Task: estimate the at 0 K, r²SCAN result for RbCaRhH6 (R3m).
Answer: largest linear electro-optic coefficient at constant strain 4.16 pm/V, n³r^S in the optimum orientation 25.0 pm/V and maximum clamped n³r/ε (ε along the applied field) 3.44 pm/V

Q: What does Boltzmann equation in PET-MAD (on a structure that the potential relaxed and DFT didn't) give for AsKO₈P₂ (P-3, No. 147) (temperature: 300)?
A: The average κL at 300 K (MLIP, BTE) is 3.50 W/m·K, the largest principal value of the lattice thermal conductivity tensor at 300 K (machine learning interatomic potential, phonon BTE) is 4.80 W/m·K, the lattice thermal conductivity along the least conductive direction at 300 K (BTE, machine-learned potential) is 1.00 W/m·K, the ratio of largest to smallest principal lattice thermal conductivity at 300 K from the phonon Boltzmann equation with a machine-learnt potential is 4.76, the average lattice thermal conductivity without isotope scattering at 300 K from the Boltzmann transport equation with a machine-learned interatomic potential is 3.50 W/m·K and the mean ratio of phonon linewidth to phonon frequency at 300 K from the Boltzmann equation with MLIP force constants is 2.7 %.

Task: estimate the r²SCAN+rVV10 result for F₆Hg₃S₂Si (P-3m1, No. 164).
Answer: calculated Kane parameter Ep for the transition across the lowest direct bandgap 0.00 eV

Q: What does r²SCAN+rVV10 give for BaSrYSbO6 (F-43m)?
A: The formation energy from the elements is -3.0 eV/atom.

Task: estimate the r²SCAN+rVV10 result for intermetallic SrMgBi₂ (I4/mmm, No. 139).
Answer: ρ 6.98 g cm⁻³, decomposition energy ΔEd (compound minus competing phases) 12 meV atom⁻¹, cohesion energy 2.94 eV/atom and DOS at EF 0.20 per eV per atom

Task: estimate the r²SCAN result for the titanium boride TiB₁₂ (Fm-3m, No. 225).
Answer: formation energy from the elements -0.1 eV/atom

Task: estimate the PBEsol with the coupling to phonons result for intermetallic BaSr₂ (P-3m1, No. 164).
Answer: electronic specific heat coefficient γ 12.05 mJ/(mol K²)

Task: estimate the r²SCAN result for intermetallic LaRh (Cmcm, No. 63).
Answer: V/N 24 Å^3/atom

Task: estimate the r²SCAN result for PtCd2 (Fm-3m).
Answer: ρ 10.74 g cm⁻³, cohesion energy 2.90 eV/atom and DOS at EF 0.282 per eV per atom

Task: estimate the r²SCAN+rVV10 result for the palladium bismuth arsenide PdBiAs (P2₁3, No. 198).
Answer: ρ 10.00 g cm⁻³, cohesion energy 3.60 eV/atom and DOS at EF 0.322 per eV per atom

Q: What does evGW0 from PBE give for Br₂ClNaO₂ (C2, No. 5)?
A: The minimum direct band gap (evGW0) is 3.90 eV.

Q: What does r²SCAN give for CsScO2 (R3m)?
A: The V/N is 16 Å^3/atom.

Q: What does r²SCAN give for CrB-type BNb (Cmcm, No. 63)?
A: The r2SCAN plasma frequency is 4.90 eV, the line resistivity at 8 nm linewidth and 300 K (square cross-section, r2SCAN) is 24.0 micro-ohm cm, the phonon-limited electrical resistivity at 77 K from the Ziman formula is 0.62 micro-ohm cm, the temperature coefficient of resistivity (TCR) due to electron-phonon scattering at 300 K, calculated with r2SCAN is 0.46 % per K, the electron transport lifetime τtr at 300 K (Drude model, r2SCAN) is 21.0 fs and the r2SCAN electrical resistivity anisotropy ratio (max/min) is 1.53.

Task: estimate the GGA-PBEsol result for HfTaB4 (Immm).
Answer: formation energy from the elements -0.9 eV/atom

Q: What does r²SCAN give for intermetallic Th₂Pb (I4/mmm, No. 139)?
A: The ρ is 11.58 g cm⁻³, the decomposition energy ΔEd (compound minus competing phases) is 22 meV atom⁻¹, the cohesion energy is 5.25 eV/atom and the DOS at EF is 0.69 per eV per atom.

Q: What does r²SCAN+rVV10 give for the lithium thorium chloride Li₂ThCl₆ (P312, No. 149)?
A: The total magnetic moment per atom is 0.0 μB per atom.

Task: estimate the r²SCAN result for the indium sulfide InS (R-3m, No. 166).
Answer: V/N 24 Å^3/atom
Experiment gives InS (Pnnm) a volume of 23.29 Å³/atom (diffraction).

Q: What does r²SCAN give for intermetallic Ba₂Cd (I4/mmm, No. 139) (wavelength: 633, thickness: 10)?
A: The CIE 1976 a,b chroma is 5, the flat-surface absorptance averaged over the solar spectrum is 43 %, the T_vis (10 nm film) is 48 % and the bandwidth of hyperbolic dispersion is 0.00 eV.

Task: estimate the HSE result for SrCuTeF (P21/m).
Answer: calculated band-gap energy 2.5 eV

Task: estimate the GGA-PBE result for intermetallic V₂Ni₂Al (I4/mmm, No. 139).
Answer: total magnetic moment per atom 0.1 μB per atom

Task: estimate the r²SCAN+rVV10 result for intermetallic K₄In₁₃Bi₁₀ (I-43m, No. 217).
Answer: formation energy from the elements -0.2 eV/atom

Q: What does GGA-PBEsol give for Hf₂NSn MAX phase (P6₃/mmc, No. 194)?
A: The V/N is 16 Å^3/atom.

Task: estimate the HSE result for the sodium tin antimonide NaSnSb (P6₃mc, No. 186).
Answer: calculated band-gap energy 0.1 eV

Task: estimate the r²SCAN+D4 result for Sc2O2ICl (P4mm).
Answer: V/N 19 Å^3/atom